Task: estimate the DFT-r2SCAN result for hexagonal Ga2Au3Ba (P6/mmm, hexagonal) (on the lattice of BaPd3Ga2).
Answer: lowest optical phonon at the zone centre (negative if imaginary) 48.05 cm⁻¹, resistivity from phonons at 300 K (in the basal plane) 51.71 μΩ cm, resistivity from phonons at 300 K (along c) 21.80 μΩ cm, electron-phonon coupling constant λ 0.841 and electrons' mean free path at 300 K 4.113 nm

Task: estimate the PET-OMAD-S+D3(BJ) (machine-learned potential) result for In3GaSe2S2 (Cm) (at 1.5 GPa) (remark: doubtful: it relaxed to a cell whose proportions differ from the given one's by over 8%).
Answer: lowest optical phonon at the zone centre (negative if imaginary) 48.46 cm⁻¹

Task: estimate the DFT-HSE06 result for cubic GaAg3 (Pm-3m, cubic).
Answer: lowest optical phonon at the zone centre (negative if imaginary) 85.15 cm⁻¹

Task: estimate the PET-OMat-S (machine-learned potential) result for tetragonal Pt2Mn3 (P4/mmm, tetragonal) (on the lattice of Mn3Ni2) (remark: doubtful: it relaxed to a cell whose proportions differ from the given one's by over 8%).
Answer: lowest optical phonon at the zone centre (negative if imaginary) 61.59 cm⁻¹

Task: estimate the CHGNet 0.3.0 (machine-learned potential) result for rhombohedral VSrO2 (R-3m, rhombohedral) (on the lattice of CaVO2).
Answer: lowest optical phonon at the zone centre (negative if imaginary) 139.3 cm⁻¹

Task: estimate the WC result for tetragonal CaSr4Ba (P4/mmm, tetragonal).
Answer: lowest optical phonon at the zone centre (negative if imaginary) 53.81 cm⁻¹

Task: estimate the DFT-r2SCAN result for cubic ZnCuGe (F-43m, cubic) (on the lattice of AuZnGe).
Answer: lowest optical phonon at the zone centre (negative if imaginary) 79.78 cm⁻¹, electron-phonon coupling constant λ 0.937 and electrons' mean free path at 300 K 5.342 nm

Task: estimate the DFT-PBEsol result for rhombohedral Al3NiW2 (R-3m, rhombohedral) (-1.5% uniaxial strain along [0001]).
Answer: lowest optical phonon at the zone centre (negative if imaginary) 118.1 cm⁻¹

Q: What does DFT-PBEsol give for trigonal In2Ti6N (P-3m1, trigonal)?
A: The lowest optical phonon at the zone centre (negative if imaginary) is 84.51 cm⁻¹.

Task: estimate the MACE-MPA-0 (machine-learned potential) result for tetragonal Al5Rh4Ru (P4/mmm, tetragonal).
Answer: lowest optical phonon at the zone centre (negative if imaginary) 78.72 cm⁻¹

Task: estimate the DFT-HSE06 result for Pd2AgAu (P2/m).
Answer: lowest optical phonon at the zone centre (negative if imaginary) 76.55 cm⁻¹

Q: What does DFT (LDA) give for cubic LuLiRb2F6 (Fm-3m, cubic)?
A: The lowest optical phonon at the zone centre (negative if imaginary) is 78.42 cm⁻¹.

Q: What does GFN1-xTB (tight binding) give for trigonal AlIn3P2As2 (P3m1, trigonal) (-3% uniaxial strain along [1-100])?
A: The lowest optical phonon at the zone centre (negative if imaginary) is 16.22 cm⁻¹.

Q: What does DFT-PBEsol give for cubic Cu2YMg (Fm-3m, cubic)?
A: The lowest optical phonon at the zone centre (negative if imaginary) is 83.69 cm⁻¹ and the electrons' mean free path at 300 K is 3.898 nm.

Task: estimate the rVV10 result for trigonal Ti2HfS6 (P-31m, trigonal) (-1% biaxial strain in the (0001) plane).
Answer: lowest optical phonon at the zone centre (negative if imaginary) 55.75 cm⁻¹

Q: What does DFT-r2SCAN give for orthorhombic InGaNAs (Pmn2_1, orthorhombic) (-1% biaxial strain in the (001) plane)?
A: The lowest optical phonon at the zone centre (negative if imaginary) is 74.34 cm⁻¹.

Task: estimate the MACE-MPA-0 (machine-learned potential) result for ScNi2Al (P63/mmc).
Answer: lowest optical phonon at the zone centre (negative if imaginary) 97.27 cm⁻¹

Q: What does DFT-PBEsol give for wurtzite-stannite CdCu2SiS4?
A: The lowest optical phonon at the zone centre (negative if imaginary) is 49.44 cm⁻¹.

Task: estimate the DFT-PBEsol result for B2 ruthenium aluminide (Pm-3m, cubic) (-1.5% uniaxial strain along [111]).
Answer: lowest optical phonon at the zone centre (negative if imaginary) 317.4 cm⁻¹, resistivity from phonons at 300 K (in the basal plane) 6.551 μΩ cm, resistivity from phonons at 300 K (along c) 6.335 μΩ cm, electron-phonon coupling constant λ 0.357 and electrons' mean free path at 300 K 9.107 nm
When unstrained RuAl (Pm-3m) is measured, the resistivity is 14.3 μΩ cm (polycrystal, 300 K, van der Pauw).

Task: estimate the MACE-MPA-0 (machine-learned potential) result for stannite-type SnHgCu2Te4 (+0.75% shear strain between [110] and [001]).
Answer: lowest optical phonon at the zone centre (negative if imaginary) 38.80 cm⁻¹

Q: What does DFT-r2SCAN give for cubic RhFe2 (Fd-3m, cubic)?
A: The lowest optical phonon at the zone centre (negative if imaginary) is 71.59 cm⁻¹.

Q: What does DFT-PBEsol give for TiV5W2 (I4/mmm)?
A: The lowest optical phonon at the zone centre (negative if imaginary) is 138.5 cm⁻¹, the resistivity from phonons at 300 K (in the basal plane) is 20.49 μΩ cm, the resistivity from phonons at 300 K (along c) is 20.02 μΩ cm, the electron-phonon coupling constant λ is 0.915 and the electrons' mean free path at 300 K is 2.587 nm.

Task: estimate the SevenNet-l3i5 (machine-learned potential) result for orthorhombic Rh2MgCaN2 (Fmmm, orthorhombic).
Answer: lowest optical phonon at the zone centre (negative if imaginary) 15.64 cm⁻¹

Task: estimate the PBEsol+SOC result for CaAl2S4 (I422).
Answer: lowest optical phonon at the zone centre (negative if imaginary) 75.16 cm⁻¹

Task: estimate the GFN1-xTB (tight binding) result for In3AlN4 (R3m).
Answer: lowest optical phonon at the zone centre (negative if imaginary) 50.25 cm⁻¹

Q: What does SevenNet-0 (machine-learned potential) give for tetragonal YbCs2Cl4 (I4/mmm, tetragonal) (at 3 GPa)?
A: The lowest optical phonon at the zone centre (negative if imaginary) is 36.18 cm⁻¹.

Task: estimate the SevenNet-l3i5 (machine-learned potential) result for tetragonal Al2CoMo (P4/mmm, tetragonal) (remark: not the ground state; doubtful: it relaxed to a cell whose proportions differ from the given one's by over 8%).
Answer: lowest optical phonon at the zone centre (negative if imaginary) 76.18 cm⁻¹

Q: What does PET-MAD-S 1.6 (machine-learned potential) give for tetragonal Ga2AgAsSe2 (I-4m2, tetragonal)?
A: The lowest optical phonon at the zone centre (negative if imaginary) is 39.52 cm⁻¹, the mean lattice thermal conductivity at 300 K is 2.357 W/(m K), the lattice thermal conductivity across the c axis at 300 K is 2.923 W/(m K) and the mean lattice thermal conductivity at 300 K with a single isotope of each element is 2.379 W/(m K).

Task: estimate the DFT-r2SCAN result for cubic PdOsP (F-43m, cubic) (on the lattice of OsPdAs).
Answer: lowest optical phonon at the zone centre (negative if imaginary) 173.6 cm⁻¹

Q: What does DFT-PBEsol give for hexagonal Sn3Au2Sc3 (P-62m, hexagonal)?
A: The lowest optical phonon at the zone centre (negative if imaginary) is 69.69 cm⁻¹.

Task: estimate the DFT-PBEsol result for orthorhombic Cs3FrBr4 (Cmmm, orthorhombic).
Answer: lowest optical phonon at the zone centre (negative if imaginary) 22.67 cm⁻¹, mean electronic relative permittivity 2.681 and long-wavelength refractive index (mean over directions) 1.637

Task: estimate the DFT-PBEsol result for rhombohedral TlRbGe2Cl6 (R3, rhombohedral).
Answer: lowest optical phonon at the zone centre (negative if imaginary) 29.62 cm⁻¹, mean electronic relative permittivity 4.491 and long-wavelength refractive index (mean over directions) 2.119